Calculated properties

HSE06 run on MoPt2 (Immm, No. 71), +0.8% biaxial strain in the (100) plane finished: computed band gap = 0.00 eV
PBEsol run on Pd3In2Ge (P6/mmm, No. 191) finished: computed band gap = 0.00 eV
HSE06 run on Nb2IrPt5 (I4/mmm, No. 139), -1% uniaxial strain along [100] finished: computed band gap = 0.00 eV
r²SCAN run on Mg2Zn5Se7 (R3m, No. 160) finished: computed band gap = 2.06 eV
HISS run on Sr2CaSnTe2Se2 (P2/m, No. 10) finished: computed band gap = 2.48 eV
PBEsol run on YAgO2 (P6_3/mmc, No. 194), at 16 GPa finished: computed band gap = 2.77 eV
HSE06 run on Sr2PbO4 (I4/mmm), on the lattice of Sr2GeO4 finished: computed band gap = 3.11 eV [measured: unstrained Sr2PbO4 (orthorhombic Pbam): band gap = 1.75 eV (powder, 300 K, UV-Vis diffuse reflectance)]
HSE06 run on LaPtGe2Al (I4mm), on the lattice of LaPtGe2Si finished: computed band gap = 0.00 eV